YFI2 in P63/mmc was studied in vdW-DF3-opt1, where its theoretical VBM–CBM gap equals 2.49 eV.
Within hybrid DFT (HSE06), Ba1 In2 O4 in Fd3̄m (at p = 6 GPa) is found to have a theoretical lowest direct band-gap energy E_dir of 3.500 eV. As measured, Ba1 In2 O4 (monoclinic, P21/c) at ambient pressure has a band gap of 2.8 eV (powder, diffuse reflectance).
GaAl5SbAs5 in P3m1 (-3% biaxial strain in the (0001) plane) was studied in hybrid DFT (HSE06), where its theoretical lowest direct band-gap energy E_dir equals 1.060 eV, its energy difference ΔE with respect to the unstrained lattice equals 23.00 meV/atom and its mean in-plane normal stress in the tension-positive convention equals -5.355 GPa.
Pt3 Ru1 in I4/mmm was studied in hybrid DFT (HSE06), where its E_form equals 0.02 eV/atom.
Sc2Ru3Sn in P-3m1 was studied in PET-OMat-S (machine-learned potential) (remark: without LO-TO splitting), where its highest optical phonon frequency at Γ equals 236 cm^-1.
Within MACE-MPA-0 (machine-learned potential), SrIrRhB2 in I-4m2 is found to have a lowest zone-center optical phonon frequency (negative if imaginary) of 74.61 cm^-1.
Within hybrid DFT (HSE06), Mg2 Sc1 Y3 in P4/mmm (uniaxially strained by -1.5% along [100]) is found to have an average volume per atom of 28.4 A^3/atom.
TiPd7 in Fm-3m was studied in hybrid DFT (HSE06), where its compression modulus equals 184 GPa.
Within DFT-PBEsol, N6 Nb5 Ti1 in P6̄2m is found to have a N(E) within ~0.4 eV of E_F of 0.295 states/eV per atom, a Voigt–Reuss–Hill shear modulus of 199.6 GPa, a polycrystalline Young's modulus (Hill) of 498.9 GPa, an elastic tensor component C11 of 598.8 GPa, an elastic tensor component C12 of 220.4 GPa and an elastic tensor component C13 of 172.8 GPa.
Ag1 Y4 Zn1 in P4/mmm was studied in DFT-PBEsol, where its elastic tensor component C33 equals 80.05 GPa, its elastic tensor component C44 equals 38.90 GPa, its Poisson's ratio from the Hill-averaged bulk and shear moduli equals 0.282, its aggregate compressional wave velocity V_P equals 4.006 km/s, its v_t (polycrystal) equals 2.208 km/s and its Θ_D (elastic) equals 248.7 K.
Within DFT (r2SCAN), ordered Ba₀.₅Ca₀.₅ in P4/mmm is found to have a volumetric mass density of 2.697 g/cc, a mean nearest-neighbor separation of 4.140 Å, a cell length a of 4.779 Å, a lattice constant c of 4.783 Å and an average distance from the Ca site to its 8 nearest neighbors of 4.140 Å.
Within hybrid DFT (HSE06), Br1 H2 Tl3 in Immm (at p = 1.5 GPa) is found to have an average volume per atom of 22.5 A^3/atom.
SnSi3 in R3m (on the lattice of GeSi3) was studied in DFT (r2SCAN), where its N(E) within ~0.2 eV of E_F equals 0.086 states/eV per atom.
Within DFT-PBEsol, Ga2 N4 Sn1 Zn1 in Pmm2 (remark: without LO-TO splitting) is found to have a highest optical phonon frequency at Γ of 673 cm^-1.
C3 Ge1 Nb1 W1 in P3m1 was studied in DFT (r2SCAN), where its E_form equals 0.36 eV/atom.
Within DFT-PBEsol, YCd2PO6 in R-3 is found to have an E_form of -2.05 eV/atom.
Rh2CdCu3 in Cmmm (on the lattice of Rh2CdZn3) was studied in DFT-PBEsol, where its N(E) within ~0.2 eV of E_F equals 1.091 states/eV per atom.
Within DFT-PBEsol, Al1 Ru2 Si2 in P3̄m1 is found to have an average volume per atom of 14.2 A^3/atom.
B2 La2 Ni1 Pd1 Rh4 in I4/mmm (uniaxially strained by +3% along [001]) was studied in r2SCAN+rVV10+SOC, where its average volume per atom equals 15.4 A^3/atom.
La1 Nb1 Ru3 Ta1 in I4/mmm was studied in DFT (r2SCAN) (remark: doubtful: the cell and its end members may not have kept one structure), where its mixing enthalpy with respect to P4/mmm LaNb₂Ru₃ and P4/mmm LaTa₂Ru₃ equals 0.551 meV/atom.
Al4 Co1 Ni1 Pt2 in Cmmm was studied in DFT-PBEsol, where its lowest zone-center optical phonon frequency (negative if imaginary) equals 51.11 cm^-1.
Within rVV10, AuF2 in Cmce is found to have a N(E) within ~0.4 eV of E_F of 0.462 states/eV per atom.
Os1 Si1 Zr1 in P6̄2m was studied in DFT-PBEsol (remark: without LO-TO splitting), where its highest optical phonon frequency at Γ equals 416 cm^-1.
Within RS-DDH, LiTlTiF6 in P312 is found to have a theoretical lowest direct band-gap energy E_dir of 6.864 eV.